DFT results

| crystal | symmetry | system | functional | remark | result | lab value |
|---|---|---|---|---|---|---|
| ZrTiO4 | P21 | - | DFT (LDA) | - | theoretical smallest direct gap 2.590 eV | ZrTiO4 (alloy, Pbcn): band gap 3.65 eV (diffuse reflectance at room temperature) |
| Mo3ReS8 | Pmm2, No. 25 | (010) plane strained biaxially by -1% | rev-vdW-DF2 | - | volume 17.5 Å³ per atom | - |
| Co6ZnGeC2 | P4/mmm, No. 123 | (001) plane strained biaxially by +1.6% | DFT (r2SCAN) | doubtful | density of states within about 0.2 eV of the Fermi level 0.614 states/eV per atom | - |
| SrGeS3 | R32, No. 155 | - | MACE-MPA-0 (machine-learned potential) | - | shear modulus (Hill average) 7.46 GPa; Young's modulus (Hill average) 21.37 GPa; elastic constant C11 65.12 GPa; elastic constant C12 61.09 GPa; elastic constant C13 38.98 GPa; elastic constant C33 67.16 GPa | - |